Computed values

crystal; symmetry; functional; remark; result; lab value
Pd₁₃Si₂(212) surface; P1̄, no. 2; DFT-r2SCAN; -; γ_surf 1.5 J/m²; -
TaTe2Cl6; P-1; DFT-HSE06; -; calculated bandgap 1.3 eV; -
Sn₁₆Cd₈Mg₈P₃₁N; P1, no. 1; HSEsol; -; formation energy -0.2 eV atom⁻¹; -
AlB2-type manganese diboride; -; DFT-r2SCAN; -; incompressibility 196 GPa; bulk modulus = 169.9 GPa (powder, X-ray diffraction in a diamond anvil cell)
nickel orthosilicate spinel(210) surface; -; r2SCAN+U; may be polar; γ_surf 1.9 J/m²; -
VTa₇Ni₄O₂₄(21̄0) surface; P1, no. 1; r2SCAN+U; may be polar; γ_surf 1.2 J/m²; -
Sb₂AsI₉Br₆Cl₁₈; P1̄, no. 2; DD-r2SCANH with spin-orbit coupling; -; calculated bandgap 1.8 eV; -
NdLa₃Si₄O₅N₆; P2₁3, no. 198; DFT-r2SCAN; -; incompressibility 129 GPa; -